Q: What does DFT-PBEsol give for tetragonal AgCuZnSiTe4 in I-4?
A: The formation energy is -0.12 eV per atom.

Q: What does DFT (LDA) give for monoclinic ordered Sn0.75Ge0.25S in Pm?
A: The electron effective mass is 0.23 electron masses.

Q: What does DFT-r2SCAN give for Ti2V3C4 in C2/m (at 8 GPa)?
A: The lattice constant a is 9.695 Å, the lattice constant b is 2.929 Å, the lattice constant c is 7.187 Å, the density is 5.505 g/cm³, the mean distance to the nearest neighbour is 2.009 Å and the shortest distance from C to its first shell of neighbours is 1.961 Å.

Task: estimate the PBEsol+DMFT result for tetragonal V-Co-Zn compound VCo2Zn in I4/mmm.
Answer: largest lasting moment of a d shell in the paramagnet 0.382 μB, largest instantaneous moment of a d shell 1.862 μB and mass enhancement of the quasiparticles 1.673

Task: estimate the r²SCAN+SOC result for cubic Ba-Pt-Cd compound BaPt4Cd in F-43m.
Answer: density of states within about 0.2 eV of the Fermi level 0.742 states/eV per atom

Task: estimate the PBEsol+DMFT result for tetragonal manganese gallium nitride Mn3GaN in P-4m2 (in the unit cell of Mn3AgN).
Answer: largest lasting moment of a d shell in the paramagnet 2.296 μB and largest instantaneous moment of a d shell 2.874 μB

Task: estimate the SCAN result for chalcopyrite CdGeAs2 in I-42d (-1.5% uniaxial strain along [110]).
Answer: energy relative to the unstrained cell 1.370 meV/atom and uniaxial stress, positive in tension -1.128 GPa

Task: estimate the DFT-PBEsol result for trigonal ordered Hg0.5Cd0.5S in P3m1.
Answer: computed band gap 0.16 eV

Q: What does DFT-r2SCAN give for rhombohedral Ag3SeF in R3?
A: The density is 6.924 g/cm³, the mean distance to the nearest neighbour is 2.347 Å, the lattice constant a is 6.362 Å, the lattice constant c is 8.655 Å and the mean distance from the Se site to its 6 nearest neighbours is 2.624 Å.

When unstrained Sr2VO4 (tetragonal K2NiF4-type, I4/mmm) is measured, the highest zone-centre phonon is 612 cm⁻¹ (ceramic, 13 K, infrared reflectivity).
Task: estimate the DFT-PBEsol result for K2NiF4-type Sr2VO4 (+2.4% equibiaxial strain in (100), other strain components zero) (remark: without LO-TO splitting).
Answer: highest zone-center phonon 554 cm⁻¹

Q: What does TPSS give for cubic niobium nickel germanide NbNiGe in F-43m?
A: The volume is 15.4 Å³ per atom.

Task: estimate the MACE-MPA-0 (machine-learned potential) result for monoclinic ordered SnSe1.25S0.75 in Cm.
Answer: bulk modulus 34 GPa

Q: What does DFT-r2SCAN give for tetragonal Hf-Zr-Zn-Ga compound HfZrZnGa in I-4m2?
A: The computed band gap is 0.00 eV.

Q: What does OFR2 give for orthorhombic ordered Nb0.5Ta0.5WSi in Fmm2?
A: The formation energy is -0.34 eV per atom.

Task: estimate the DFT-r2SCAN result for trigonal ordered GaP0.5As0.375Sb0.125 in P3m1.
Answer: lowest optical phonon at the zone centre (negative if imaginary) 31.80 cm⁻¹

Task: estimate the r²SCAN+rVV10 result for tetragonal Pd-Cu-Al compound Pd2CuAl3 in P4/mmm.
Answer: formation energy -0.68 eV per atom

Task: estimate the SCAN+rVV10 result for CaCd2ZnTe4 in R3m.
Answer: volume 34.8 Å³ per atom

Q: What does DFT-HSE06 give for monoclinic lithium copper oxide Li5CuO4 in C2/m (biaxial ε∥ = -1%, (100) plane)?
A: The computed band gap is 2.78 eV.

Q: What does PET-OMAD-S (machine-learned potential) give for hexagonal Zr-Pd-Zn compound ZrPd2Zn in P63/mmc?
A: The elastic constant C44 is 31.32 GPa, the Poisson's ratio (Hill average) is 0.367, the longitudinal speed of sound in a polycrystal is 4.642 km/s, the transverse speed of sound in a polycrystal is 2.130 km/s and the elastic Debye temperature is 280.1 K.

Q: What does OFR2 give for tetragonal LaIrSiO in P4/nmm?
A: The density of states within about 0.2 eV of the Fermi level is 0.166 states/eV per atom.

Task: estimate the DFT-PBEsol result for rhombohedral cadmium lead fluoride CdPbF6 in R-3.
Answer: volume 12.2 Å³ per atom

Q: What does PET-OMat-S (machine-learned potential) give for tetragonal Ti-Ta-Ir compound TiTa2Ir in P42/mmc?
A: The shear modulus (Hill average) is 84.18 GPa, the Young's modulus (Hill average) is 223.2 GPa, the elastic constant C11 is 393.9 GPa, the elastic constant C12 is 125.2 GPa, the elastic constant C13 is 132.2 GPa and the elastic constant C33 is 358.4 GPa.

Q: What does LAK give for Y2ZnIn in P4/mmm (-2.4% uniaxial strain along [001])?
A: The density of states within about 0.2 eV of the Fermi level is 0.605 states/eV per atom, the mean Fermi velocity is 3.954 10⁵ m/s, the energy relative to the unstrained cell is 2.628 meV/atom and the uniaxial stress, positive in tension is -1.201 GPa.

Task: estimate the DFT-PBEsol result for rhombohedral ordered Sc0.5Al0.5N in R-3m (uniaxial strain ε = -1.6% along [11-20]).
Answer: volume 9.6 Å³ per atom